First-principles data

With PBE+D3(BJ), we obtain for a two-dimensional structure of SnGe2Si3P6 a theoretical bandgap energy of 1.55 eV. Calculations on the (010) surface of SnO2 (Pbca) (14.5 Å film) with HSE03 yield a theoretical bandgap energy of 2.79 eV. As measured, bulk SnO2 (P42/mnm) has a band gap of 3.59 eV.